Computed values

- In6SnO7(OH)7 (P1): r2SCAN meta-GGA calculated bandgap energy 0.33 eV
- Sr3SnI2 (Fddd): HSE06 hybrid DFT calculated bandgap energy 0.78 eV
- K2Cd2W2Te4Br3Cl3 (P-3): r2SCAN+rVV10 calculated bandgap energy 1.09 eV
- Se8S (P2/c): HSE06 hybrid DFT calculated bandgap energy 1.56 eV
- CaBeP2 (Pnma): r2SCAN meta-GGA calculated bandgap energy 0.00 eV
- Ti4V2O13 (C2/c): r2SCAN+rVV10 calculated bandgap energy 1.89 eV
- ScMg3P3 (R3m): HSE06 hybrid DFT calculated bandgap energy 2.49 eV
- KTl2Pt2Ir3Te10 (C2/m): HSE06 hybrid DFT calculated bandgap energy 0.31 eV
- orthorhombic ZnGeN2 (Pna21): HSE06 hybrid DFT calculated bandgap energy 3.28 eV; vs experimental value: band gap 3.4 eV (vapor-liquid-solid grown, photoluminescence)
- Bi8Zr3Ti5O28 (P1): r2SCANh calculated bandgap energy 3.82 eV
- KNaLiP7 (Pbca): r2SCAN meta-GGA calculated bandgap energy 2.36 eV
- Zr3Te2I6 (P-3m1): HSE06 hybrid DFT calculated bandgap energy 0.00 eV
- NaLiV2Mo2O12 (R3): DD-r2SCANH with spin-orbit coupling calculated bandgap energy 4.02 eV
- In6MoO12 (R-3): r2SCAN meta-GGA calculated bandgap energy 2.24 eV
- Tl2PtSiS4 (I4/mcm): r2SCAN+rVV10 calculated bandgap energy 0.51 eV
- PZT 75/25 (Pb4Zr3TiO12) (Pm): HSE06 hybrid DFT calculated bandgap energy 3.92 eV
- RbMoF4 (P2_1/c): HSE06 hybrid DFT calculated bandgap energy 4.11 eV
- V2SiO5 (Fddd): r2SCANh calculated bandgap energy 2.16 eV
- GdLuO3 (R-3): HSE06 hybrid DFT calculated bandgap energy 5.70 eV
- tetragonal iron disilicide: r2SCAN meta-GGA calculated bandgap energy 0.00 eV; vs experimental value: FeSi2 (Cmce): band gap 0.88 eV (thermal gap extrapolated to 0 K, intrinsic range, resistivity vs temperature)
- La3Si6N11 (P4bm): HSE06 hybrid DFT calculated bandgap energy 4.28 eV
- Ag3Cu3Cd3Sb4S12 (R3): r2SCAN meta-GGA calculated bandgap energy 0.88 eV
- lutetium pyrosilicate (Lu2Si2O7) (P-31m): r2SCAN0 calculated bandgap energy 7.21 eV; vs experimental value: Lu2Si2O7 (C2/m): optical gap 7.15 eV (10 K, exciton peak in synchrotron VUV luminescence excitation)
- Be4Sn2O7 (P6_3mc): r2SCAN meta-GGA calculated bandgap energy 3.78 eV
- Y2RhTa3O6F12 (P-3): r2SCAN+rVV10 calculated bandgap energy 2.83 eV
- Li6SrBi2Te (R3m): HSE06+D3 calculated bandgap energy 1.17 eV
- Li2CuVO4 (Pmn2_1): HSE06 hybrid DFT calculated bandgap energy 3.00 eV
- HgIn2Te3Se (P3m1): HSE06 hybrid DFT calculated bandgap energy 0.00 eV
- Rb3MgTiBr9 (P6_322): r2SCAN meta-GGA calculated bandgap energy 1.89 eV
- Th2CF2 (P-3m1): r2SCAN meta-GGA calculated bandgap energy 0.00 eV
- BaSr6PbBe4Ti7O26 (Cm): HSE06 hybrid DFT calculated bandgap energy 3.18 eV
- Ba3LaLu2ScO9 (R3): r2SCAN meta-GGA calculated bandgap energy 3.67 eV